Task: estimate the PET-OMat-S (machine-learned potential) result for tetragonal NiGaZn2 in P4/mmm, tetragonal (remark: without LO-TO splitting).
Answer: highest phonon wavenumber at q = 0 (without LO–TO splitting) 218 cm-1

Q: What does WC give for tetragonal CuO in P42/mmc, tetragonal?
A: The N(E) within ~0.2 eV of EF is 0.559 states/eV per atom and the avg. Fermi velocity vF is 2.964 10⁵ m/s.

Task: estimate the PBE result for perovskite-type Mn4C (cell parameters taken from Mn4N) (remark: doubtful).
Answer: net magnetization 0.03 μ_B/atom

Q: What does PBE give for Li2PdH4 in I4/mmm?
A: The K0 is 27 GPa.

Q: What does PBE give for Na3WN3 in Cc (+1.5% biaxial strain in the (010) plane, other dimensions held)?
A: The theoretical lowest direct band-gap energy E_dir is 1.711 eV.

Task: estimate the PBE+D3(BJ) result for trigonal W4S3Se5 in P3m1, trigonal (-2% isotropic strain within the (0001) plane).
Answer: lattice parameter along the a axis 3.167 Å, unit-cell parameter c 25.25 Å, density 9.288 g/cm³, average nearest-neighbor distance ⟨dNN⟩ 2.462 Å, shortest center-to-vertex distance in the Se coordination polyhedron 2.517 Å and distance from Se to its farthest first-shell neighbor 2.525 Å

Q: What does optB88-vdW give for rhombohedral ZnRuAs2 in R3m, rhombohedral?
A: The V/N is 22.0 Å³/atom.

Task: estimate the PBEsol result for cubic Mg4TeSe3 in P-43m, cubic.
Answer: mh* (harmonic average over directions) 0.461 m_e, Hill-averaged shear modulus GH 14.12 GPa, Young's modulus (Voigt–Reuss–Hill average) 38.31 GPa, c11 55.30 GPa and c12 39.26 GPa

Task: estimate the PBEsol result for monoclinic Pb3Si5C4Ge4 in Pm, monoclinic.
Answer: ΔEf 0.45 eV/atom

Measurements on PbSe0.5Te0.5 (alloy, Fm-3m) find a band gap of 0.3 eV (300 K, optical gap).
Q: What does GW (G0W0@PBE) give for rhombohedral Pb2SeTe in R-3m, rhombohedral?
A: The theoretical band-gap energy is 0.86 eV.

Task: estimate the PBE+D3(BJ) result for trigonal AuCu9Ga2 in P3m1, trigonal (-0.8% isotropic strain within the (0001) plane) (remark: doubtful).
Answer: N(E) within ~0.4 eV of EF 0.322 states/eV per atom

Task: estimate the PBEsol result for trigonal CdNi2SiO6 in P-3m1, trigonal.
Answer: N(E) within ~0.2 eV of EF 0.445 states/eV per atom